When HgZnSb in P4/nmm, no. 129 is calculated with PBE, the elastic constant C11 is 31.39 GPa, the elastic constant C12 is 35.29 GPa, the elastic constant C13 is 10.65 GPa, the elastic constant C33 is 22.85 GPa and the elastic constant C44 is 6.58 GPa.
We ran PBE on GeSi2N4 in Cc, no. 9 and found that its volume is 10.4 Å³ per atom.
We ran PBEsol on Ti5S8 in C2/m (+2.4% biaxial strain in the (001) plane) and found that its density of states within about 0.4 eV of the Fermi level is 0.573 states/eV per atom, its energy relative to the unstrained cell is 8.216 meV/atom and its mean in-plane stress, positive in tension is 3.519 GPa.
When InGaSe2 in R3m, no. 160 is calculated with PBEsol+D3 (remark: without LO-TO splitting), the highest zone-center phonon frequency is 275 cm⁻¹.
We ran PET-MAD-S 1.6 (machine-learned potential) on MgCd2SeTe2 in P3m1 and found that its lowest optical phonon at the zone centre (negative if imaginary) is 27.06 cm⁻¹.
When In2GaAlAs2P2 in Pmm2, no. 25 (applied [100]–[010] shear of +3%) is calculated with LDA, the mean distance to the nearest neighbour is 2.438 Å, the shortest distance from Al to its first shell of neighbours is 2.384 Å and the longest distance from Al to its first shell of neighbours is 2.445 Å.
We ran r2SCAN on ScAs in F-43m, no. 216 and found that its energy relative to the rocksalt structure is 504.4 meV/atom.
When NbMoSe4 in Cm is calculated with r2SCAN+rVV10, the density of states within about 0.2 eV of the Fermi level is 0.540 states/eV per atom.
When NdLa in R-3m, no. 166 (-1.5% (0001) biaxial strain) is calculated with PBE, the strain normal to the (0001) plane is 0.566 %.
We ran PW91 on a 2D form of CuAlI4 (biaxial in-plane strain ε = +1%) and found that its electron affinity is 4.30 eV.
We ran MS2 on CuAl2-type CrSb2 (ferromagnetic (001) planes stacked antiferromagnetically) and found that its net magnetic moment is 0.00 μB per atom. Experimentally, CrSb2 (I4/mcm) has a saturation moment per atom of 0.4 μB (saturation moment).
We ran PBEsol on PbF2 in Fm-3m, no. 225 (+3% (111) biaxial strain) and found that its theoretical smallest direct gap is 4.453 eV. In experiments on unstrained PbF2 (cubic, Fm-3m), the band gap is 5.0 eV.